{"compound": "anti-NiAs-type NNb", "method": "DFT (PBE)", "atomic volume [Å3/atom]": 11, "measured": "volume = 10.55 Å³/atom (diffraction)"}